Calculated properties

We ran MACE-MPA-0 (machine-learned potential) on Ba2NiCdC6 in Fm-3m and found that its volume is 16.4 Å³/atom. We ran DFT-LDA on Pd2AuIn in Fm-3m (at 10 GPa) and found that its volume is 15.2 Å³/atom. We ran PET-MAD-S 1.6 (machine-learned potential) on ZrNbO4 in P-4m2 and found that its volume is 10.9 Å³/atom. When Sr3TiMoO7 in I4mm is calculated with PET-OMat-S (machine-learned potential), the volume is 13.8 Å³/atom. When FeSi in P63/mmc is calculated with MACE-MPA-0 (machine-learned potential), the volume is 14.9 Å³/atom. We ran r2SCAN+D3(BJ) on GaAl2As3 in P3m1 and found that its volume is 22.5 Å³/atom. We ran GGA-PBE on Ni2PCl in P-4m2 ((110)-plane biaxial strain: -0.8%) and found that its volume is 15.9 Å³/atom. We ran GGA-PBE on Fe5Mo3 in Im-3m ((111)-plane biaxial strain: +1.2%) and found that its volume is 13.3 Å³/atom. We ran PBE+D3(BJ) on 1T-HfS2 in P-3m1 and found that its volume is 21.5 Å³/atom. When TiMoS3Se in P3m1 ([11-20] axis strained uniaxially by -1.5%) is calculated with DFT-LDA, the volume is 17.9 Å³/atom. We ran PET-OMat-S (machine-learned potential) on ordered Co2Hf0.5Zr0.5Si2 in Cmmm and found that its volume is 13.5 Å³/atom. When Cu2SbBr in P3m1 is calculated with PBE+D3(BJ), the volume is 23.3 Å³/atom. We ran PET-OMAD-S (machine-learned potential) on AgAuCuSn in P3m1 ((0001)-plane biaxial strain: -3%) and found that its volume is 18.5 Å³/atom. When YAl2GaN4 in Cmmm ((010)-plane biaxial strain: +1.5%) is calculated with GGA-PBE, the volume is 10.7 Å³/atom. We ran optB88-vdW on HfSSe in P-3m1 (P-3m1 order with 25% unlike pairs) and found that its volume is 23.6 Å³/atom. We ran CHGNet 0.3.0 (machine-learned potential) on SnOS in P213 and found that its volume is 16.2 Å³/atom. We ran GGA-PBE on ordered TiSe0.5S0.5 in Pmm2 ((010)-plane biaxial strain: +1.2%) and found that its volume is 16.4 Å³/atom. We ran GGA-PBEsol on GaAl7P8 in Pm (-1% uniaxial strain along [010]) and found that its volume is 20.3 Å³/atom. We ran DFT-LDA on ZnAl2O4 spinel in Fd-3m and found that its volume is 9.2 Å³/atom. Experiment gives it a volume of 9.44 Å³/atom (diffraction). When Ga3PAs2 in P63mc is calculated with DFT-LDA, the volume is 21.5 Å³/atom. We ran GGA-PBEsol on Fe3Co3Pt2 in Pmmm ([100] axis strained uniaxially by +0.75%) and found that its volume is 12.1 Å³/atom. When BeCd2HgTe4 in Pm ((010)-plane biaxial strain: -1.5%) is calculated with GGA-PBE, the volume is 31.9 Å³/atom. We ran MACE-MPA-0 (machine-learned potential) on ordered In0.75Ga0.25N in P3m1 and found that its volume is 15.1 Å³/atom. We ran PET-OMat-S (machine-learned potential) on ordered In0.75Al0.25As in Pm and found that its volume is 28.0 Å³/atom.